Calculated properties

crystal; symmetry; case; functional; remark; result; experimental value
tetragonal TiCaO2S; P4/mmm; -; GGA-PBE; -; cell volume per atom 15.0 A^3/atom; -
tetragonal sodium iron arsenide; P4/nmm; under uniaxial strain of +2% in the [001] direction; WC; "doubtful; without LO-TO splitting"; maximum zone-center phonon frequency (no LO-TO splitting) 306 cm⁻¹; unstrained NaFeAs (P4/nmm): highest zone-centre phonon = 281 cm⁻¹ (single crystal, polarised Raman scattering)
perovskite rubidium manganese trifluoride; -; ε_biax = +2% in the (001) plane, all other strains zero; AM05; -; total magnetic moment per atom 0.00 μB/atom; -
tetragonal ordered Hf0.5Ti0.5N; P4/mmm; ε_biax = +2% in the (001) plane, all other strains zero; LAK; -; "density of electronic states g(E) within roughly 0.2 eV on either side of the Fermi level 0.441 states/eV per atom; Fermi velocity averaged over the Fermi surface 6.995 10⁵ m/s; direction-averaged in-plane stress σip (positive for tension) 11.97 GPa"; -
TiSSe; -; freestanding sheet, in-plane strain: -2.4%, biaxial; GFN1-xTB (tight binding); -; "E_strain 6.386 meV/atom; mean normal membrane stress (tension positive) -1.195 N/m"; -
sodium hexachloroniobate(V); -; freestanding sheet; GGA-PBEsol; doubtful; harmonic mean of the directional hole effective masses 3.612 mₑ; -
trigonal GaB3N2P2; P3m1; -; HSE06@PBE; -; theoretical Eg^dir 1.478 eV; -
monoclinic TaPO; C2/m; -; SevenNet-l3i5 (machine-learned potential); -; cell volume per atom 19.2 A^3/atom; -
TaVSe5; Pm; -; revPBE; doubtful: it includes the strain energy of another functional's geometry; E_f -0.45 eV/atom; -
trigonal B2NP; P3m1; -; MACE-MPA-0 (machine-learned potential); -; "Hill shear modulus 91.59 GPa; Young's modulus (Voigt–Reuss–Hill average) 236.3 GPa; C11 278.7 GPa; C12 108.9 GPa; C13 120.5 GPa; C33 483.8 GPa"; -
TaAs; I41md; -2.25% biaxial strain in the (001) plane; LDA; -; direction-averaged in-plane stress σip (positive for tension) -8.260 GPa; -
titania-II; Pbcn; -; GLLB-SC; -; average electron effective mass 2.11 mₑ; TiO2 (anatase, I41/amd): electron mass = 1 m_e (single crystal)
orthorhombic ordered Au2Sn0.5Si0.5Sb2; Amm2; -; MACE-MPA-0 (machine-learned potential); doubtful: it relaxed to a cell whose proportions differ from the given one's by over 8%; bulk modulus 48 GPa; -
Ag3Fe2CoO6; C2/m; -; PBE+U; -; total magnetic moment per atom 0.00 μB/atom; -
monoclinic VAlCu4O8; P2/m; -; RPBE; -; E_f -1.19 eV/atom; -
rhombohedral ordered Ta0.25Nb0.75Co2; R3m; under uniaxial strain of -0.8% in the [0001] direction; GGA-PBE; -; cell volume per atom 12.6 A^3/atom; -